Simulation summary

- tetragonal PdAu2In (space group I-4m2): r²SCAN cell length a 4.169 Å, unit-cell parameter c 8.035 Å
- Mg2NbIn (space group P4/mmm): r²SCAN cell length a 4.235 Å, unit-cell parameter c 4.368 Å
- tetragonal NaAlI4 (space group I-4): HSE cell length a 7.202 Å, unit-cell parameter c 11.46 Å
- monoclinic Pb3S2Se (space group C2/c), Sb atom occupying a Se lattice site, on 1 of 6 sublattice sites: r²SCAN cell length a 7.397 Å, cell parameter along the b axis 12.86 Å, unit-cell parameter c 7.427 Å, ⟨d⟩ from the doped site to its 6 NNs 3.091 Å, volumetric strain based on volume per atom 0.178 %
- cubic KNaTa2O6 (space group Fm-3m), Sr atom occupying a K lattice site, on 1 of 4 sublattice sites: r²SCAN cell length a 7.945 Å, ⟨d⟩ from the doped site to its 12 NNs 2.761 Å, volumetric strain based on volume per atom 0.335 %
- hexagonal Mn2Fe9Co (space group P-6m2): r²SCAN (remark: not the ground state) cell length a 2.574 Å, unit-cell parameter c 26.16 Å
- cubic MnNi3Se4 (space group P-43m): GGA-PBEsol cell length a 5.271 Å, density 6.202 g/cc, mean nearest-neighbour distance 2.284 Å, Se–neighbour distance averaged over the 4 closest atoms 2.284 Å
- RuNiGaAl (space group Pmmm), Si substituting for Al, 1 in 8: r²SCAN cell length a 3.016 Å, cell parameter along the b axis 4.067 Å, unit-cell parameter c 4.097 Å, ⟨d⟩ from the doped site to its 8 NNs 2.479 Å, volumetric strain based on volume per atom -0.386 %
- tetragonal Y2Pd5Si2 (space group P4/mmm), Bi atom occupying a Si lattice site, on 1 of 8 sublattice sites: r²SCAN cell length a 4.194 Å, unit-cell parameter c 8.982 Å, ⟨d⟩ from the doped site to its 5 NNs 2.687 Å, volumetric strain based on volume per atom 2.920 %
- tetragonal K2HgSnSe4 (space group I-42m): r²SCAN cell length a 8.120 Å, unit-cell parameter c 7.053 Å; vs lab value: a = 8.068, c = 6.95 Å (diffraction)
- orthorhombic IrPTe (space group Pca21): r²SCAN cell length a 6.065 Å, cell parameter along the b axis 6.100 Å, unit-cell parameter c 6.056 Å
- hexagonal MgMoN2 (space group P63/mmc), Ga atom occupying a Mo lattice site, x_Ga = 5.56%: r²SCAN cell length a 2.917 Å, unit-cell parameter c 10.50 Å, ⟨d⟩ from the doped site to its 6 NNs 2.148 Å, volumetric strain based on volume per atom 0.333 %
- delafossite PtCoO2, Nb atom occupying a Pt lattice site, on 1 of 7 sublattice sites: r²SCAN cell length a 2.832 Å, unit-cell parameter c 17.90 Å, ⟨d⟩ from the doped site to its 2 NNs 1.987 Å, volumetric strain based on volume per atom 1.365 %
- Hf5Al11 (space group P4mm): r²SCAN cell length a 4.043 Å, unit-cell parameter c 16.95 Å
- orthorhombic Cu2GeS3 (space group Imm2), Si atom occupying a Cu lattice site, x_Si = 25%: r²SCAN cell length a 3.659 Å, cell parameter along the b axis 11.62 Å, unit-cell parameter c 5.628 Å, ⟨d⟩ from the doped site to its 4 NNs 2.151 Å, volumetric strain based on volume per atom 7.324 %
- Hf6PtSn (space group Pm-3): r²SCAN cell length a 5.471 Å
- orthorhombic SrZnGa2 (space group Cmcm): r²SCAN cell length a 4.718 Å, cell parameter along the b axis 10.68 Å, unit-cell parameter c 6.737 Å, density 5.722 g/cc, mean nearest-neighbour distance 2.773 Å, separation of the closest pair of atoms 2.582 Å
- hexagonal Hg3AsS4Cl (space group P63mc), Br atom occupying a Cl lattice site, on 1 of 4 sublattice sites: HSE cell length a 7.491 Å, unit-cell parameter c 9.889 Å, ⟨d⟩ from the doped site to its 3 NNs 2.999 Å, volumetric strain based on volume per atom 0.835 %
- tetragonal BaInAuGe2 (space group I4mm), Bi atom occupying a Ge lattice site, on 1 of 10 sublattice sites: r²SCAN cell length a 4.840 Å, unit-cell parameter c 10.79 Å, ⟨d⟩ from the doped site to its 4 NNs 2.952 Å, volumetric strain based on volume per atom 2.497 %
- D019 Fe3Ga, Ni atom occupying a Ga lattice site, on 1 of 6 sublattice sites: GGA-PBEsol cell length a 5.054 Å, unit-cell parameter c 4.070 Å, ⟨d⟩ from the doped site to its 12 NNs 2.507 Å, volumetric strain based on volume per atom -2.486 %
- hR24-WB3: r²SCAN cell length a 5.197 Å, unit-cell parameter c 9.378 Å, density 9.824 g/cc, mean nearest-neighbour distance 1.870 Å, separation of the closest pair of atoms 1.715 Å
- HoNi4Au (space group F-43m): GGA-PBEsol cell length a 6.854 Å; vs lab value: a = 7.034 Å (MgSnCu4 type, X-ray diffraction)
- MgAgBi (space group F-43m): r²SCAN cell length a 6.674 Å, density 7.622 g/cc, mean nearest-neighbour distance 2.890 Å, separation of the closest pair of atoms 2.890 Å
- antifluorite Mg2C: r²SCAN cell length a 5.422 Å
- monoclinic SrAgBiSe3 (space group P21/m), Sb atom occupying a Bi lattice site, on 1 of 4 sublattice sites: r²SCAN cell length a 8.610 Å, cell parameter along the b axis 4.221 Å, unit-cell parameter c 9.298 Å, ⟨d⟩ from the doped site to its 6 NNs 2.919 Å, volumetric strain based on volume per atom -0.672 %
- clinopyroxene MgGeO3 (space group C2/c), Ca atom occupying a Mg lattice site (site 2 of 2), on 1 of 8 sublattice sites: r²SCAN cell length a 9.743 Å, cell parameter along the b axis 8.973 Å, unit-cell parameter c 5.223 Å, ⟨d⟩ from the doped site to its 6 NNs 2.300 Å, volumetric strain based on volume per atom 3.099 %
- trigonal Hf2PtS6 (space group P-3m1), I atom occupying a S lattice site (site 3 of 3), on 1 of 24 sublattice sites: r2SCAN+D3(BJ) cell length a 3.597 Å, unit-cell parameter c 17.32 Å, ⟨d⟩ from the doped site to its 3 NNs 2.926 Å, volumetric strain based on volume per atom 2.114 %
- tetragonal SnGe7 (space group P-4m2), Al atom occupying a Sn lattice site, on 1 of 4 sublattice sites: r²SCAN cell length a 4.063 Å, unit-cell parameter c 11.60 Å, ⟨d⟩ from the doped site to its 4 NNs 2.470 Å, volumetric strain based on volume per atom -1.494 %
- SrYNi2Ge4 (space group C2): r²SCAN cell length a 4.234 Å, cell parameter along the b axis 17.00 Å, unit-cell parameter c 4.135 Å
- Ta7W5 (space group Cmmm), Ti substituting for W (next to 7 Ta and 7 W), 1 in 10: r²SCAN cell length a 6.495 Å, cell parameter along the b axis 19.55 Å, unit-cell parameter c 3.225 Å, ⟨d⟩ from the doped site to its 14 NNs 2.990 Å, volumetric strain based on volume per atom 0.289 %
- C15 TiCo2 (space group Fd-3m), In atom occupying a Ti lattice site, on 1 of 8 sublattice sites: r²SCAN cell length a 6.605 Å, ⟨d⟩ from the doped site to its 16 NNs 2.806 Å, volumetric strain based on volume per atom 1.206 %
- monoclinic SnGe11 (space group Cm), In atom occupying a Sn lattice site, on 1 of 4 sublattice sites: r²SCAN cell length a 17.79 Å, cell parameter along the b axis 4.048 Å, unit-cell parameter c 8.145 Å, ⟨d⟩ from the doped site to its 4 NNs 2.578 Å, volumetric strain based on volume per atom -0.100 %